DFT results

cubic TiAgIn (F-43m, cubic) / HISS (remark: doubtful: the gap is so narrow that the bands may be crossed or inverted) / computed electronic band gap 0.14 eV
cubic LaFeO3 (Pm-3m) / LAK / magnetic moment 0.92 μB/atom [expt.: LaFeO3 (orthorhombic perovskite, Pnma): saturation moment per atom 0.0088 μB (single crystal, in a saturating field, weak ferromagnetic moment of canted antiferromagnet, bulk)]
CdAl2Te4 (I422) / rSCAN / DOS within ~0.2 eV of EF 0.167 states/eV per atom
rhombohedral In4AsSb3 (R3m, rhombohedral), lattice parameters set to In4PSb3 values / LDA / DOS within ~0.2 eV of EF 0.042 states/eV per atom
CoZn (Pm-3m) / r2SCAN+SOC (remark: doubtful) / largest atomic spin magnetic moment 1.185 Bohr magnetons
tetragonal LiLuOS (P4/nmm, tetragonal) / r2SCAN (remark: doubtful) / harmonic mean of the directional hole effective masses 0.733 mₑ
tetragonal CsKNa2Te2 (P4mm, tetragonal) / r2SCAN0 / computed electronic band gap 3.64 eV
trigonal MgBi2O6 (P-31m, trigonal) / EV93 / computed electronic band gap 0.67 eV [expt.: MgBi2O6 (P42/mnm): optical gap 1.61 eV (diffuse reflectance)]
tetragonal RuCo2Ga3 (P4/mmm, tetragonal) / PBEsol / elastic stiffness c33 316.6 GPa / elastic stiffness c44 116.4 GPa / νH 0.299 / longitudinal wave velocity of the polycrystalline aggregate 5.864 km/s / transverse elastic wave velocity in the polycrystal 3.137 km/s / θD from the mean sound velocity 454.0 K
orthorhombic W2Co (Fmmm, orthorhombic) / PBEsol / transverse elastic wave velocity in the polycrystal 2.405 km/s / θD from the mean sound velocity 336.0 K
orthorhombic K2Ca2I5Br (Amm2, orthorhombic) / HSE06 / ω_max(Γ) of the simulation cell 192.6 cm-1 / E_mix (ref. KCaBr3 and KCaI3, both Cmcm) -2.057 meV atom⁻¹
trigonal Cd2Hg2Se3Te (P3m1, trigonal) / SevenNet-l3i5 (machine-learned potential) / average volume per atom 32.0 Å³/atom
La2YTl3S3TeSe2 (P1) / r2SCAN / average volume per atom 30.9 Å³/atom
tetragonal MoPtNi2 (I4/mmm, tetragonal) / SevenNet-0 (machine-learned potential) (remark: doubtful: it relaxed to a cell whose proportions differ from the given one's by over 8%) / average volume per atom 13.0 Å³/atom
monoclinic Cu2SiS3, +3.6% axial strain in the [001] direction / vdW-DF3-opt1 / strain energy per atom 6.487 meV atom⁻¹ / uniaxial stress (tension positive) 3.591 GPa
monoclinic SnHfSi2O8 (P2/m, monoclinic), lattice parameters set to SnGeSi2O8 values / HSE06+BSE / binding energy Eb of the lowest-energy direct exciton 0.616 eV / n_BSE(589 nm) 1.916
rhombohedral Zn4SSe2Te (R3m, rhombohedral) / PET-OMat-S (machine-learned potential) (remark: without LO-TO splitting) / highest-frequency Γ mode without LO–TO splitting 295 cm-1
RhZn2Al (I-4m2) / TM / average volume per atom 13.5 Å³/atom
cubic MgInF6 (Fm-3m, cubic) / r2SCAN (remark: without LO-TO splitting) / highest-frequency Γ mode without LO–TO splitting 573 cm-1
Be4Se3O (P-43m), +2% uniaxial strain along [110], other dimensions held / N12 / total (electronic + ionic) dielectric constant 8.6
trigonal Ba3Fe2PbO9 (P-3m1, trigonal) / PBEsol+SOC (remark: not the ground state) / DOS within ~0.4 eV of EF 0.264 states/eV per atom / largest atomic spin magnetic moment 3.082 Bohr magnetons / highest atom-resolved orbital moment mL in absolute value 0.017 Bohr magnetons
tetragonal Ag2GaBO4 (I-4, tetragonal), under biaxial strain of +1.5% in the (001) plane, other dimensions fixed / PBEsol / lowest ω_opt(Γ) (< 0 if imaginary) 58.35 cm-1
monoclinic PdV2O6 (C2/m, monoclinic) / HSE06 / computed min. direct gap 2.765 eV
D019 WCo3 (P6_3/mmc, hexagonal), (0001) in-plane biaxial strain of -1% / r2SCAN / lowest ω_opt(Γ) (< 0 if imaginary) 104.9 cm-1
BaTiN2 (I-42d) / HSE06 / enthalpy of formation -1.33 eV atom⁻¹
tetragonal Ag2ZnI4 (I-4, tetragonal) / HISS+SOC / bulk modulus B0 13 GPa
orthorhombic Ti3Ir (Immm, orthorhombic) / MACE-MPA-0 (machine-learned potential) / average volume per atom 15.7 Å³/atom [expt.: Ti3Ir (Pm-3n): volume 15.71 Å³/atom (diffraction)]
orthorhombic Ru2CuAl3 (Cmmm, orthorhombic), under 5 GPa pressure / HSE06 / DOS within ~0.2 eV of EF 0.196 states/eV per atom
tetragonal Nb5Cu (P4/mmm, tetragonal) / PBEsol / bulk modulus B0 182 GPa
zinc-blende GaN (F-43m, cubic) / PBEsol / G_VRH 106.9 GPa / E_VRH 269.7 GPa / energy relative to wurtzite 5.84 meV atom⁻¹ / νH 0.261 / HV (empirical estimate) 16.14 GPa [expt.: Knoop hardness 1830 kgf/mm² (zincblende); GaN (F-43m): Young's modulus 293 GPa (film, Berkovich nanoindentation); GaN (P63mc): shear modulus 120 GPa (isotropic average), Poisson's ratio 0.23 (biaxial strain, survey of literature data, x-ray lattice strain)]
rhombohedral InAl4SbAs4 (R3m, rhombohedral), (11-20) in-plane biaxial strain of +1% / r2SCAN / average volume per atom 25.6 Å³/atom
tetragonal Na2MnSnS4 (I-4, tetragonal), (001) in-plane biaxial strain of +3% / PBE0 / largest atomic spin magnetic moment 4.470 Bohr magnetons